crystal & space group & case & theory & calculated electronic band gap [eV] & expt. \\
\hline
RuPt2Al4 & R-3m & (10-11) surface, 10.8 Å film & HSE12s+SOC & 0.00 & - \\
Ba2InO3Cl & P4/nmm & (100) surface, 6.3 Å film & HISS & 3.61 & - \\
Y2Se3 & Fddd & (001) surface, 6.0 Å film & HSE & 2.64 & - \\
HgS & Pmn2_1 & (100) surface, 9.6 Å film & HSEsol & 1.06 & bulk HgS (hexagonal, P3121): band gap 2.0 eV (300 K) \\
Sr2SnO4 & Cmce & - & HSE & 4.67 & optical gap 4.6 eV (roughly, at an unstated temperature, by optical absorption) \\
PtNiSb4 & P2/m & - & WC & 0.00 & - \\
CaCu2Al & R3m & - & HSE12s & 0.00 & - \\
Pb4Cd2TeSSe4 & C2 & - & GLLB-SC & 0.74 & - \\
Ni2CuSb & Fm-3m & (110) surface, 10.4 Å film & GGA-PBEsol & 0.00 & - \\
SiSbTe3 & R-3 & two-dimensional crystal, 2 layers & r2SCAN+rVV10 & 1.04 & bulk SiSbTe3 (R-3): band gap 0.6 eV (powder, optical absorption edge) \\
Ti3PdNi2 & P4/mmm & (110) surface, 7.9 Å film & HSE & 0.00 & - \\
LaCuIn2 & - & thin film exposing the (001) face, about 11 Å thick (on the ordered crystal's own axes), with Cd for the outermost In & LDA & 0.00 & - \\
AuCuSn2 & P-3m1 & (10-10) surface, 3.7 Å film & HSE & 0.00 & - \\
Nb3WMo6 & P21/m & (100) surface, 15.0 Å film & r2SCAN+SOC & 0.00 & - \\
HfTi2C2 & R-3m & (11-20) surface, 9.4 Å film & r²SCAN & 0.00 & - \\
Hf2SnS4Se2 & Cm & two-dimensional crystal, 2 layers & HSE06+D3 & 1.41 & - \\
scheelite-type GdVO4 & - & (001) surface, 8.5 Å film & GGA-PBEsol & 2.72 & - \\
LaIrZn & P-6m2 & (11-20) surface, 4.3 Å film & HSEsol & 0.00 & - \\
Pt3Pd2Zn4 & P-3m1 & - & HISS & 0.00 & - \\
MgZn4Se5 & I-4 & (100) surface, 4.5 Å film & HSEsol & 2.97 & - \\
Pt3Zn2 & - & thin film exposing the (0001) face, about 11 Å thick ({111} on the underlying cubic axes), with Ir for the outermost Pt & HSE & 0.00 & - \\
La2LuNbO7 & Ama2 & - & GGA-PBEsol & 2.90 & - \\
YScIrZn & F-43m & (110) surface, 9.5 Å film & GGA-PBEsol & 0.00 & - \\
InNbO4 & P2/c & (010) surface, 11.6 Å film & r2SCAN+SOC & 3.72 & - \\